DFT results

With r²SCAN, we obtain for a (10-10)-oriented surface of Sc₂Zr₃N₄ in P-3m1 (d_slab = 5.6 Å) a mean nearest-neighbour distance of 2.090 Å, a slab thickness between the outermost nuclei of 4.255 Å and a smallest interatomic separation of 2.020 Å.

With LDA, we obtain for a two-dimensional crystal of sodium hexachloropalladate in R-3 (4 ML) an EA of 6.27 eV.

With HSE, we obtain for a substitutional Rh impurity at the Co site in HfCo₂B₂ in I4/mmm (25% Rh-doped) a density of states within about 0.4 eV of the Fermi energy of 0.234 states/eV per atom.

Calculations on a substitutional Cr impurity at the Pb site (6-fold site) in red lead (Pb₃O₄) (substitution level 1/12) with r2SCAN+rVV10 yield a net μ_spin per cell of 2 μB and a largest atomic spin magnetic moment of 1.830 μB.

Calculations on In substituting for Hf (13-fold site) in Hf5Te4 in I4/m (1 in 15) with r²SCAN yield an energy of substitution of 1.76 eV.

Calculations on a (100)-oriented surface of NaCd₂InS₄ in I-42m (d_slab = 9.0 Å) with r²SCAN yield a theoretical lowest direct band-gap energy E_dir of 1.890 eV.

Calculations on a substitutional Sr impurity at the Rb site in RbKCa₂Sb₂ in P4mm (substitution level 1/4) with r2SCAN0 yield a theoretical largest spacing between adjacent energy levels near the Fermi level of 1.356 eV, a theoretical electronic gap between occupied and empty levels of 0.953 eV, a net μ_spin per cell of 0.996 μB and a largest atomic spin magnetic moment of 0.033 μB.

Calculations on Ge₄TeS₃Se₄ in P1 with PET-MAD-S 1.6+D3(BJ) (machine-learned potential) yield a ΔEf of -0.32 eV per atom.

Calculations on WCo2Ni in I-4m2 with BEEF-vdW yield a density of states within about 0.4 eV of the Fermi energy of 1.014 states/eV per atom, a spin polarisation near the Fermi level of -34.75 % and a largest atomic spin magnetic moment of 0.757 μB.

When undoped MgTe (F-43m) is measured, the band gap is 3.6 eV. Calculations on a substitutional P impurity at the Mg site in magnesium telluride in F-43m (substitution level 1/16) with r2SCAN+D3(BJ)-ATM yield a theoretical largest spacing between adjacent energy levels near the Fermi level of 0.933 eV and a theoretical electronic gap between occupied and empty levels of 0.933 eV.

With EAM (force field), we obtain for Ni₂CuAl₂ in P3m1 a single-crystal elastic constant C44 of 21.53 GPa, a Poisson's ratio (Voigt–Reuss–Hill average) of 0.413, a longitudinal sound speed in the polycrystalline material of 4.883 km/s, a speed of sound (shear waves, polycrystal) of 1.883 km/s and a Debye temperature ΘD from the average sound velocity of 258.1 K.

Calculations on a (11-20)-oriented surface of Ru₅Ni₂ in R-3m (d_slab = 4.0 Å) with r²SCAN yield a density of states within about 0.2 eV of the Fermi energy of 1.370 states/eV per atom.

With B3LYP, we obtain for a substitutional Al impurity at the vanadium site in indium orthovanadate in Cmcm (substitution level 1/6) a theoretical largest spacing between adjacent energy levels near the Fermi level of 2.561 eV, a theoretical electronic gap between occupied and empty levels of 2.561 eV, a net μ_spin per cell of 2 μB and a largest atomic spin magnetic moment of 0.776 μB.

Calculations on neutral antisite Mn on the Bi sublattice in MnPd₅Bi in P4/mmm (28-site supercell, all Δμ = 0 relative to the elemental phases) with GGA-PBEsol yield a formation enthalpy of 1.85 eV.

With HSE, we obtain for the (111) surface of IrPt3 in Pm-3m (13.5 Å film) (remark: doubtful: it includes the strain energy of another functional's geometry) an E_surf of 1.90 J m-2.

Calculations on TaNbWMo₃ in P2₁/m with GGA-PBEsol yield a min. optical phonon freq. at Γ (imag. as negative) of 93.99 1/cm.

Calculations on In₂Sb₄S₈ClF in Cm with HSE06+D3(BJ) yield a theoretical energy gap of 2.14 eV.

Calculations on a (100)-oriented surface of HfNiGe₂ in Pmn2₁ (d_slab = 5.8 Å) with GGA-PBEsol yield an E_surf of 1.45 J m-2.

Calculations on a (010)-oriented surface of MnFe₃Co in Cmmm (d_slab = 9.9 Å) with HISS yield a density of states within about 0.2 eV of the Fermi energy of 0.335 states/eV per atom, a spin polarisation near the Fermi level of -48.04 % and a largest atomic spin magnetic moment of 3.699 μB.

With GGA-PBEsol, we obtain for a (100)-oriented surface of Zr₂RuGe₂ in P4/mbm (d_slab = 12.9 Å) an electron work function of 4.01 eV.

When NbRh3 (Pm-3m) is measured, the volume is 14.34 Å³/atom (diffraction). With PET-OMat-S (machine-learned potential), we obtain for NbRh₃ in Pm-3m a cell volume per atom of 14.8 Å³/atom.

With r²SCAN, we obtain for ZrScCo₄Al₂ in P4/mmm a cell volume per atom of 13.6 Å³/atom.

With HLE16, we obtain for Nb substituting for Te in a sheet of ZrTeS4 (1 in 6) an EA of 6.88 eV.

With r²SCAN, we obtain for a (110)-oriented surface of HfZrMoZn in P4mm (d_slab = 4.8 Å) a mean nearest-neighbour distance of 2.697 Å, a slab thickness between the outermost nuclei of 2.414 Å and a smallest interatomic separation of 2.638 Å.